r2SCAN predicts that Na (Fm-3m) has a volume of 38 Å³/atom. As measured, Na (Im-3m) has a volume of 37.71 Å³/atom (5 K, diffraction). r2SCAN predicts that silver tin arsenide (AgSn$_{2}$As$_{3}$) (Cc) has a bulk modulus of 56 GPa. r2SCAN+rVV10 gives the (0001) facet of iron tantalum sulfide (FeTa$_{2}$S$_{6}$) (P$\bar{3}$1m) a surface energy of 0.2 J/m2. PBEsol predicts that the (210) ordered V$_{3}$Ge$_{0.5}$Si$_{0.5}$ surface (Pm$\bar{3}$) has a work function of 4.3 eV. r2SCAN predicts that the Hf-Cr-Ga compound Hf$_{3}$Cr$_{2}$Ga$_{6}$ (Pmmn) has a calculated band gap of 0.0 eV. r2SCAN predicts that the (20$\bar{2}$1) facet of zirconium ruthenium silicide (ZrRuSi) (P$\bar{6}$2m) has a work function of 4.2 eV. derived from a search for surface states (r2SCAN) predicts that MgHfN2 (I41/amd) (remark: may differ on a face or cut of like energy) has a share of the crystal's semilocal gap that the face keeps of 82 %. r2SCAN gives a neutral vacant Th site in thorium palladium antimonide (Th$_{2}$Pd$_{2}$Sb) (P4/mbm) a change of the net moment by a vacancy of 0.00 μB.